First-principles data

HSE run on BaHBrCl in #6, P = 1 GPa (remark: without LO-TO splitting) finished: highest Γ-point phonon frequency = 4387 cm⁻¹
PET-OMat-S+D3(BJ) (machine-learned potential) run on Ga2Al2BP5 in #160 (remark: without LO-TO splitting) finished: highest Γ-point phonon frequency = 713 cm⁻¹
PET-OMat-S+D3(BJ) (machine-learned potential) run on Y2SH4 in #166 (remark: without LO-TO splitting) finished: highest Γ-point phonon frequency = 1264 cm⁻¹
HSE run on Au4AgSn3 intermetallic in #25 (remark: without LO-TO splitting) finished: highest Γ-point phonon frequency = 169 cm⁻¹
GGA-PBEsol run on wurtzite InAs in #186 (remark: without LO-TO splitting) finished: highest Γ-point phonon frequency = 211 cm⁻¹ [experiment: InAs (P63mc): highest zone-centre phonon 217.2 cm⁻¹ (nanostructure, 78 K, Raman scattering)]
r²SCAN run on La5YAu4Ag2 in I4mm (remark: without LO-TO splitting) finished: highest Γ-point phonon frequency = 128 cm⁻¹
r²SCAN run on NiPd intermetallic in #166 (remark: without LO-TO splitting) finished: highest Γ-point phonon frequency = 274 cm⁻¹
PET-OMat-S (machine-learned potential) run on silver antimonide Ag3Sb in #59, +0.75% isotropic strain within the (010) plane (remark: without LO-TO splitting) finished: highest Γ-point phonon frequency = 130 cm⁻¹
r²SCAN run on Sn6Si3Ge in #160, ε_[11-20] = +0.5%, uniaxial (remark: without LO-TO splitting) finished: highest Γ-point phonon frequency = 361 cm⁻¹
HSE run on VGeO4 in #82, ε_[001] = -3%, uniaxial (remark: without LO-TO splitting) finished: highest Γ-point phonon frequency = 967 cm⁻¹
vdW-DF3-opt2 run on PbS2 in P42/mnm (remark: without LO-TO splitting) finished: highest Γ-point phonon frequency = 279 cm⁻¹
r²SCAN run on cesium sodium cadmium fluoride Cs2NaCdF6 in #225, P = 4 GPa (remark: without LO-TO splitting) finished: highest Γ-point phonon frequency = 436 cm⁻¹